* LaAl2Sb (P4/mmm, tetragonal): HSE12s (remark: doubtful) Fermi-surface average of vF 6.115 10⁵ m/s
* MgZr2Ti (P4/mmm, tetragonal): DFT (r2SCAN) (remark: doubtful) Fermi-surface average of vF 2.645 10⁵ m/s
* Pd2PtSn (P4/mmm, tetragonal), -4.5% biaxial strain in the (001) plane, other dimensions held: rVV10 Fermi-surface average of vF 2.492 10⁵ m/s, energy difference ΔE with respect to the unstrained lattice 88.35 meV/atom, mean biaxial stress (tension positive) -20.95 GPa
* WZn2Ag (P4/mmm, tetragonal): vdW-DF3-opt1 (remark: doubtful) Fermi-surface average of vF 7.671 10⁵ m/s
* Sr2AgMg (P4/mmm, tetragonal): hybrid DFT (HSE06) (remark: doubtful) Fermi-surface average of vF 5.119 10⁵ m/s
* ordered PdIn0.5Al0.5 (P4/mmm, tetragonal): DFT (r2SCAN) (remark: doubtful) Fermi-surface average of vF 9.297 10⁵ m/s
* Ni2AgIn (P4/mmm): OFR2 (remark: doubtful) Fermi-surface average of vF 4.290 10⁵ m/s
* AuInPd2 (P4/mmm, tetragonal): DFT (r2SCAN) (remark: doubtful) Fermi-surface average of vF 8.425 10⁵ m/s
* TiBiS2 (P-6m2, hexagonal), +3.6% shear strain between [11-20] and [0001]: WC (remark: doubtful) Fermi-surface average of vF 3.940 10⁵ m/s
* Pd2In (R3m): r2SCAN+D3(BJ)-ATM (remark: doubtful) Fermi-surface average of vF 6.725 10⁵ m/s
* Ti2Rh (I4/mmm, tetragonal), -3.6% biaxial strain in the (001) plane: DFT (r2SCAN) Fermi-surface average of vF 4.751 10⁵ m/s, energy difference ΔE with respect to the unstrained lattice 38.19 meV/atom, mean biaxial stress (tension positive) -11.06 GPa
* TiNbAl2 (Fm-3m, cubic): DFT-LDA Fermi-surface average of vF 3.357 10⁵ m/s
* Ag2AuIn (R3m, rhombohedral), on the lattice of Ag2ZnIn: PBEsol+D3 (remark: doubtful) Fermi-surface average of vF 10.18 10⁵ m/s
* Ti2WPt (Fm-3m, cubic): DFT (r2SCAN) Fermi-surface average of vF 3.567 10⁵ m/s, ħω_p (directional average) 2.737 eV, direction-averaged ρλ 30.10 10⁻¹⁶ Ω m²
* Nb3In (Cmmm, orthorhombic): rev-vdW-DF2 (remark: doubtful) Fermi-surface average of vF 4.356 10⁵ m/s
* B19 TiAu (Pmma): DFT (PBEsol) Fermi-surface average of vF 3.201 10⁵ m/s, spin polarization around the Fermi energy 8.36 %, maximum local spin moment 0.431 Bohr magnetons [experiment: ordered moment = 0.15 μB (orthorhombic Pmma, for Ti, neutron diffraction)]
* In2SnPb (I-4m2), -2% uniaxial strain along [010]: DFT (PBEsol) (remark: doubtful) Fermi-surface average of vF 9.827 10⁵ m/s
* Zr3Te (Pm-3m, cubic), on the lattice of Ti3Te: HISS (remark: doubtful) Fermi-surface average of vF 4.881 10⁵ m/s
* ZrSn (P4/mmm, tetragonal): hybrid DFT (HSE06) (remark: doubtful) Fermi-surface average of vF 5.504 10⁵ m/s
* Ba3Ca (Fm-3m): DFT (PBEsol) (remark: doubtful) Fermi-surface average of vF 2.094 10⁵ m/s
* InYSn2 (P4/mmm, tetragonal): SCAN (remark: doubtful) Fermi-surface average of vF 7.816 10⁵ m/s
* Zr2AgAl (P4/mmm), +0.5% uniaxial strain along [110]: DFT-LDA Fermi-surface average of vF 3.493 10⁵ m/s
* 1T-cobalt ditelluride: rMS-RPBEl (remark: doubtful) Fermi-surface average of vF 6.551 10⁵ m/s
* L12 Pt3Cu: DFT (r2SCAN) (remark: doubtful) Fermi-surface average of vF 4.231 10⁵ m/s
* ordered In0.5Ga0.5 (P4/mmm, tetragonal): AM05 (remark: doubtful) Fermi-surface average of vF 14.84 10⁵ m/s
* CaZrIr2 (P4/mmm, tetragonal), -4.5% biaxial strain in the (001) plane, other dimensions held: DFT-LDA (remark: doubtful) Fermi-surface average of vF 7.011 10⁵ m/s
* beta-ZrSi (Cmcm): OFR2 (remark: doubtful) Fermi-surface average of vF 4.819 10⁵ m/s
* Pt2MgGa (P4/mmm, tetragonal), on the lattice of Pt2AgGa: DFT-LDA (remark: doubtful) Fermi-surface average of vF 8.974 10⁵ m/s
* Zr2ReRh (P4/mmm, tetragonal): hybrid DFT (HSE06) (remark: doubtful) Fermi-surface average of vF 5.050 10⁵ m/s
* Au2AgZn (P4/mmm, tetragonal): hybrid DFT (HSE06) (remark: doubtful) Fermi-surface average of vF 11.29 10⁵ m/s
* LaSc2Zn (P4/mmm, tetragonal): r2SCAN+D3(BJ)-ATM (remark: doubtful) Fermi-surface average of vF 2.879 10⁵ m/s
* TiTaWGa (F-43m): rSCAN (remark: doubtful) Fermi-surface average of vF 1.872 10⁵ m/s